When ordered TiPtS₁.₅Se₂.₅ (Pm) is calculated with optB88-vdW, the electronic density of states near the Fermi level (within about 0.4 eV) is 0.266 states/eV per atom.
When W₂TiMoTe₈ (Pmm2) is calculated with r²SCAN, the electronic density of states near the Fermi level (within about 0.4 eV) is 0.408 states/eV per atom.
We ran DFT-LDA on monoclinic wolframite-type CuWO₄ (remark: not the ground state) and found that its electronic density of states near the Fermi level (within about 0.4 eV) is 0.326 states/eV per atom, its spin polarisation near the Fermi level is -18.54 % and its max. atomic spin moment ms is 0.484 μB. When CuWO4 (triclinic cuproscheelite, P-1) is measured, the ordered moment is 0.67 μB (for Cu).
When SrCu₂Ga (C2/m) is calculated with r2SCAN+SOC (remark: doubtful), the electronic density of states near the Fermi level (within about 0.4 eV) is 0.498 states/eV per atom.
When Ba2ScAsS5O (I4mm) is calculated with r²SCAN, the electronic density of states near the Fermi level (within about 0.4 eV) is 0.423 states/eV per atom.
We ran GGA-PBEsol on GdCoGe₃ (Fmm2) and found that its electronic density of states near the Fermi level (within about 0.4 eV) is 0.506 states/eV per atom, its spin polarisation near the Fermi level is -35.88 %, its maximum zone-centre phonon frequency ω_max of the modelled cell is 326.5 1/cm and its max. atomic spin moment ms is 6.925 μB.
When TaVB₄ (P6/mmm) (1 + 1 superlattice) is calculated with BEEF-vdW, the electronic density of states near the Fermi level (within about 0.4 eV) is 0.412 states/eV per atom, the directionally averaged bare plasma frequency is 6.351 eV, the bare in-plane plasma frequency ωp,ab is 6.505 eV, the Drude plasma energy ħω_p along the c axis is 6.029 eV, the orientationally averaged ρλ figure of merit is 7.244 10⁻¹⁶ Ω m² and the ρλ figure of merit for basal-plane transport is 6.912 10⁻¹⁶ Ω m².
We ran r2SCAN+rVV10 on Cu₉Sn₂Rh (Immm) and found that its electronic density of states near the Fermi level (within about 0.4 eV) is 0.408 states/eV per atom and its ΔE_mix vs. I4/mmm Cu₃Sn and I4/mmm Cu₃Rh is -11.48 meV atom⁻¹.
We ran rev-vdW-DF2 on NiRhPt₄Al₆ (I4/mmm) and found that its electronic density of states near the Fermi level (within about 0.4 eV) is 0.367 states/eV per atom.
When Zr₃Sc₃Ru₂Pd₄ (I4/mmm) (-1.6% biaxial strain in the (110) plane) is calculated with r2SCAN+SOC, the electronic density of states near the Fermi level (within about 0.4 eV) is 0.640 states/eV per atom, the energy difference ΔE with respect to the unstrained lattice is 7.416 meV atom⁻¹ and the average in-plane stress (σxx + σyy)/2 (tensile > 0) is -4.123 GPa.
We ran DFT-LDA on ordered NbAs₀.₁₂₅P₀.₈₇₅ (Cmm2) (at 3 GPa) and found that its electronic density of states near the Fermi level (within about 0.4 eV) is 0.274 states/eV per atom.
We ran r2SCAN+rVV10 on NbRh₂Al₃ (P4/mmm) and found that its electronic density of states near the Fermi level (within about 0.4 eV) is 0.351 states/eV per atom.
When NaCl-type InAs is calculated with HSE, the electronic density of states near the Fermi level (within about 0.4 eV) is 0.416 states/eV per atom and the maximum zone-centre phonon frequency ω_max of the modelled cell is 164.0 1/cm.
We ran r²SCAN on Ti₃Zn₂CuGa₆ (C2/m) and found that its electronic density of states near the Fermi level (within about 0.4 eV) is 0.305 states/eV per atom, its maximum zone-centre phonon frequency ω_max of the modelled cell is 295.6 1/cm and its ΔE_mix vs. P4/mmm TiZnGa₂ and P4/mmm TiCuGa₂ is -10.01 meV atom⁻¹.
When Co₂AlRu₃Cu₂ (I4mm) is calculated with GGA-PBEsol, the electronic density of states near the Fermi level (within about 0.4 eV) is 1.079 states/eV per atom, the spin polarisation near the Fermi level is -10.98 %, the maximum zone-centre phonon frequency ω_max of the modelled cell is 327.9 1/cm and the max. atomic spin moment ms is 0.903 μB.
We ran optPBE-vdW on BaMgAu₂Zn₂ (C2/m) and found that its electronic density of states near the Fermi level (within about 0.4 eV) is 0.459 states/eV per atom.
When Ti₄CuAgAl₆ (C2/m) is calculated with HSE, the electronic density of states near the Fermi level (within about 0.4 eV) is 0.338 states/eV per atom.
We ran optB86b-vdW on Hf₂TiRu₃Fe₃Sn₃ (Imm2) and found that its electronic density of states near the Fermi level (within about 0.4 eV) is 0.386 states/eV per atom.
We ran DFT-LDA on Mn₃PtAs (P4̄m2) and found that its electronic density of states near the Fermi level (within about 0.4 eV) is 1.146 states/eV per atom and its max. atomic spin moment ms is 2.444 μB.
When ordered Ba₀.₅Sr₀.₅O₄ (C2) is calculated with DFT-LDA, the electronic density of states near the Fermi level (within about 0.4 eV) is 0.962 states/eV per atom and the ΔE_mix vs. C2/c BaO₄ and C2/c SrO₄ is 9.333 meV atom⁻¹.
We ran GGA-PBEsol on ordered Pt₄NiZn₀.₅Hg₀.₅ (I4/mmm) and found that its electronic density of states near the Fermi level (within about 0.4 eV) is 1.005 states/eV per atom, its spin polarisation near the Fermi level is -19.64 %, its G_VRH is 74.79 GPa, its E_VRH is 203.3 GPa, its maximum zone-centre phonon frequency ω_max of the modelled cell is 247.6 1/cm and its max. atomic spin moment ms is 0.789 μB.
When Ta₂NbC₃ (P4/nmm) is calculated with r2SCAN+SOC, the electronic density of states near the Fermi level (within about 0.4 eV) is 0.294 states/eV per atom.
We ran HSE on Sc4BiSb3S4 (I4mm) and found that its electronic density of states near the Fermi level (within about 0.4 eV) is 0.342 states/eV per atom.
When Co₅NiAl₂ (I4/mmm) is calculated with r2SCAN+rVV10, the electronic density of states near the Fermi level (within about 0.4 eV) is 0.635 states/eV per atom, the spin polarisation near the Fermi level is -57.53 % and the max. atomic spin moment ms is 1.615 μB.
We ran GGA-PBEsol on NbTi₅C₆ (P3̄m1) (+3% uniaxial strain along [0001]) and found that its electronic density of states near the Fermi level (within about 0.4 eV) is 0.230 states/eV per atom, its energy difference ΔE with respect to the unstrained lattice is 12.54 meV atom⁻¹ and its stress along the uniaxial loading direction (positive for tension) is 13.27 GPa.
We ran r2SCAN+D3(BJ)-ATM on Y₃Zn₂CdIn₆ (C2/m) and found that its electronic density of states near the Fermi level (within about 0.4 eV) is 0.326 states/eV per atom.
When Y₆BiO₁₂ (R3̄) (-4.5% biaxial strain in the (11-20) plane) is calculated with r²SCAN, the electronic density of states near the Fermi level (within about 0.4 eV) is 0.481 states/eV per atom, the energy difference ΔE with respect to the unstrained lattice is 46.35 meV atom⁻¹ and the average in-plane stress (σxx + σyy)/2 (tensile > 0) is -12.32 GPa.
When HfZr₂Ti₃N₆ (C2/m) is calculated with rev-vdW-DF2, the electronic density of states near the Fermi level (within about 0.4 eV) is 0.395 states/eV per atom.
We ran PBEsol+SOC on FeNi₂HgN (P4/mmm) and found that its electronic density of states near the Fermi level (within about 0.4 eV) is 0.904 states/eV per atom, its max. atomic spin moment ms is 2.231 μB and its largest magnitude of the atomic orbital moment μL is 0.072 μB.
When L12 CrPd3 (Pm-3m) is calculated with HSE03, the electronic density of states near the Fermi level (within about 0.4 eV) is 0.893 states/eV per atom, the spin polarisation near the Fermi level is -15.07 % and the max. atomic spin moment ms is 3.828 μB.
We ran GGA-PBEsol on A15 Zr₃Sn (Pm3̄n) and found that its electronic density of states near the Fermi level (within about 0.4 eV) is 1.264 states/eV per atom and its maximum zone-centre phonon frequency ω_max of the modelled cell is 232.0 1/cm.
When ordered Sn₀.₇₅Ge₀.₂₅ (C2/m) is calculated with HISS, the electronic density of states near the Fermi level (within about 0.4 eV) is 0.042 states/eV per atom.